Calculated properties

BEEF-vdW gives thallium tetrathiophosphate (Tl₃PS₄) (#62) a lattice parameter along the a axis of 9.220 Å, a b-axis lattice constant of 11.377 Å and a c of 9.361 Å. Measurements on Tl3PS4 (Pnma) find a = 8.733, b = 10.849, c = 8.959 Å (diffraction, on the paper's own axes).
optB88-vdW gives ErBiW₂O₉ (#62) a lattice parameter along the a axis of 32.101 Å, a b-axis lattice constant of 5.669 Å and a c of 3.940 Å. In experiments on it, a = 32.112, b = 5.64, c = 3.958 Å (293 K, diffraction, on the paper's own axes).
vdW-DF3-opt2 gives lillianite Pb₃Bi₂S₆ a lattice parameter along the a axis of 4.095 Å, a b-axis lattice constant of 13.455 Å and a c of 20.695 Å. As measured, it has a = 4.09, b = 13.58, c = 20.51 Å (diffraction, on the paper's own axes).
r²SCAN+D3 gives orthorhombic gadolinium aluminate a lattice parameter along the a axis of 5.283 Å, a b-axis lattice constant of 7.419 Å and a c of 5.233 Å. As measured, it has a = 5.29, b = 7.44, c = 5.25 Å (powder XRD, on the paper's own axes).
r2SCAN meta-GGA gives cubic BaSnO3 (Pm-3m) a lattice parameter along the a axis of 4.133 Å. As measured, it has a = 4.115 Å (cubic perovskite).
MS2 predicts that alpha-bismuth has a lattice parameter along the a axis of 4.530 Å and a c of 11.490 Å. When it is measured, a = 4.545 Å (powder XRD).
revTPSS gives CsCl-type PdAl a lattice parameter along the a axis of 3.045 Å. As measured, it has a = 3.05 Å (CsCl type).
vdW-DF2 predicts that Zr3Al (Pm-3m) has a lattice parameter along the a axis of 4.452 Å. Experimentally, it has a = 4.37 Å (L1_2).